| crystal | symmetry | system | functional | remark | result | lab value |
|---|---|---|---|---|---|---|
| AuI (gold iodide) | P4_2/ncm | - | HSE | - | theoretical VBM–CBM gap 2.37 eV | - |
| Ag3SnTe4 | I-42m | (100) surface | r²SCAN+rVV10 | - | surface energy 0.32 J/m^2 | - |
| Er2PdAl3 | R-3m | - | r²SCAN | 4f moments left out | net spin moment 0.00 μ_B/atom | - |
| Li4Sn3O8 (lithium tin oxide) | R-3m | - | r²SCAN | - | hydrogenic donor ionization energy ED 52.0 meV; effective Bohr radius of a hydrogenic donor 11.4 Å; effective static dielectric constant seen by a point charge 12.3 | - |
| CdUO4 | R-3m | - | r²SCAN | - | atomic volume 12.6 Å³ per atom | CdUO4 (Cmmm): volume 14.09 Å³/atom (diffraction) |
| Mg2Sn2AsP3 | C2 | - | a search for surface states (r²SCAN+rVV10) | may differ on a face or cut of like energy | surface band gap (semilocal DFT) 1.17 eV | - |
| Rb2Zr3Te6 (rubidium zirconium telluride) | C2/m | - | r²SCAN+rVV10 | - | net spin moment 0.00 μ_B/atom | - |
| Cu2BeSiTe4 | I-42m | (102) surface | r²SCAN+rVV10 | - | IP 5.06 eV | - |